Computed values

DFT-PBEsol predicts that Nb2S5 in I4/mmm has an atomic volume of 33.6 Å³/atom. DFT-PBEsol predicts that CuNi3Sn2Bi in Cm, no. 8 (uniaxial strain ε = +1% along [001]) has an atomic volume of 16.9 Å³/atom. In the lab, unstrained CuBr (F-43m) shows a volume of 23.09 Å³/atom (diffraction). DFT-PBEsol predicts that γ-copper(I) bromide (uniaxial strain ε = +1.6% along [110]) has an atomic volume of 21.9 Å³/atom. MACE-MPA-0 (machine-learned potential) gives Cu2GaAlO4 in P-3m1, no. 164 ((10-10) plane strained biaxially by +2.4%) an atomic volume of 11.2 Å³/atom.